Q: What does MACE-MPA-0 (machine-learned potential) give for CuInS2 (Fdd2) (I-4 order)?
A: The cell volume per atom is 21.9 Å³ per atom.
Experiment gives CuInS2 (I-42d) a volume of 21.22 Å³/atom (diffraction).

Task: estimate the DSH result for CaPb2Hf3O9 (Cmmm) (1.5 GPa).
Answer: calculated E_g^dir 5.015 eV

Task: estimate the PBEsol result for Sb2CrO2S3 (I4/mmm) (NM calculation).
Answer: cell volume per atom 15.4 Å³ per atom

Task: estimate the r2SCAN result for InGa2BP4 (R3m).
Answer: calculated E_g^dir 0.474 eV

Task: estimate the M05-2X result for tetragonal CHN (1 GPa).
Answer: calculated E_gap 11.26 eV

Q: What does MACE-MPA-0 (machine-learned potential) give for CrCo2 (Cm)?
A: The bulk elastic modulus is 213 GPa.

Q: What does rev-vdW-DF2 give for CaS2C2O6F6 (R-3)?
A: The ΔH_f is -1.79 eV per atom.

Q: What does rVV10 give for CSe2 (P42/mnm) (at 3 GPa, started as P42/mnm)?
A: The cell volume per atom is 23.9 Å³ per atom.

Q: What does PBEsol give for MoFe2B4 (Immm) ((001)-plane biaxial strain: +2%, cell clamped out of plane)?
A: The density of states within about 0.2 eV of the Fermi energy is 0.555 states/eV per atom, the spin polarization ratio near the Fermi energy is -62.83 %, the maximum atom-resolved spin moment is 0.737 Bohr magnetons, the strain energy per atom is 14.59 meV atom⁻¹ and the mean in-plane stress (negative in compression) is 13.89 GPa.

Q: What does PET-OMat-S (machine-learned potential) give for La6MoO12 (R-3)?
A: The lowest optical phonon frequency at Γ (imaginary shown as negative) is 89.52 cm⁻¹.

Q: What does r2SCAN give for ordered Ga0.625Al0.375As (R3m) (under uniaxial strain of -0.5% in the [11-20] direction)?
A: The cell parameter along the c axis is 78.61 Å, the density ρ is 4.697 g cm⁻³, the mean nearest-neighbour (NN) spacing is 2.451 Å, the smallest first-neighbour distance of arsenic is 2.448 Å, the longest As–neighbour distance in the first coordination sphere is 2.459 Å and the average transverse strain is 0.113 %.

Q: What does r2SCAN give for ordered Ga0.25Al0.75P (Amm2)?
A: The cell volume per atom is 20.4 Å³ per atom.

Q: What does SevenNet-l3i5+D3(BJ) (machine-learned potential) give for ThOI2 (R3m)?
A: The bulk elastic modulus is 45 GPa.

Q: What does HSE06 give for In2AlN2As (Cm)?
A: The calculated E_gap is 0.00 eV.

Q: What does MACE-MPA-0 (machine-learned potential) give for Fe3GaCd2 (P4/mmm)?
A: The cell volume per atom is 15.1 Å³ per atom.

Q: What does PBEsol give for MnCo2Sn (Fm-3m) (under uniaxial strain of +2% in the [110] direction)?
A: The density ρ is 9.347 g cm⁻³, the mean nearest-neighbour (NN) spacing is 2.544 Å, the smallest first-neighbour distance of manganese is 2.542 Å, the longest Mn–neighbour distance in the first coordination sphere is 2.583 Å and the average transverse strain is -0.564 %.

Task: estimate the PET-OMat-S (machine-learned potential) result for AuCuIn (P-6m2).
Answer: cell volume per atom 17.9 Å³ per atom

Q: What does r2SCAN+rVV10 give for CuPd4In (Cmmm)?
A: The ΔH_f is -0.34 eV per atom.

Q: What does EAM (force field) give for W2CoCuAl4 (R-3m) (remark: without LO-TO splitting)?
A: The highest phonon wavenumber at q = 0 (without LO–TO splitting) is 252 cm⁻¹.

Task: estimate the PBEsol result for CdSbTe2Cl (C2/m).
Answer: calculated E_g^dir 0.648 eV

Task: estimate the PBEsol result for KMoBr6 (R-3m) (at the lattice parameters of RbMoBr6).
Answer: density of states within about 0.2 eV of the Fermi energy 0.644 states/eV per atom, spin polarization ratio near the Fermi energy 99.25 % and maximum atom-resolved spin moment 0.879 Bohr magnetons

Task: estimate the PBEsol+SOC result for FeIr3 (Pm-3m) (under uniaxial strain of +0.8% in the [001] direction).
Answer: net magnetization 0.00 μ_B/atom

Q: What does N12 give for Ga3AlBSb5 (R3m)?
A: The ΔH_f is 0.08 eV per atom.

Task: estimate the PBEsol result for Hg7S5SeTe (R3m).
Answer: ΔH_f -0.15 eV per atom

Q: What does r2SCAN-L give for RuRhNiCo (Cmm2)?
A: The density of states within about 0.2 eV of the Fermi energy is 1.534 states/eV per atom, the mean Fermi velocity ⟨v_F⟩ is 2.879 10⁵ m/s, the spin polarization ratio near the Fermi energy is -28.01 % and the maximum atom-resolved spin moment is 1.864 Bohr magnetons.

Q: What does PBEsol give for Ca3GdNP2 (Immm)?
A: The cell volume per atom is 21.9 Å³ per atom.

Task: estimate the MACE-MPA-0 (machine-learned potential) result for OsNiF6 (R-3) (remark: without LO-TO splitting).
Answer: highest phonon wavenumber at q = 0 (without LO–TO splitting) 601 cm⁻¹

Task: estimate the PBEsol result for Zr3Ni4Ge4 (Immm) (strained +1.5% in shear between [100] and [010]).
Answer: calculated E_gap 0.00 eV

Task: estimate the LDA result for KMn2Br7 (Cmmm) (remark: not the ground state).
Answer: maximum atom-resolved spin moment 3.816 Bohr magnetons

Task: estimate the SevenNet-l3i5 (machine-learned potential) result for Ge4SeSTe2 (I-4).
Answer: ΔH_f 0.02 eV per atom

Q: What does MACE-MPA-0 (machine-learned potential) give for Pb3Cd2S5 (R-3m) (remark: without LO-TO splitting)?
A: The highest phonon wavenumber at q = 0 (without LO–TO splitting) is 263 cm⁻¹.

Task: estimate the PBEsol result for AsNi2GaO6 (R3).
Answer: isotropic shear modulus μ (Hill approximation) 84.75 GPa, VRH-averaged elastic modulus E 223.1 GPa, C11 343.2 GPa, C12 161.7 GPa and C13 132.7 GPa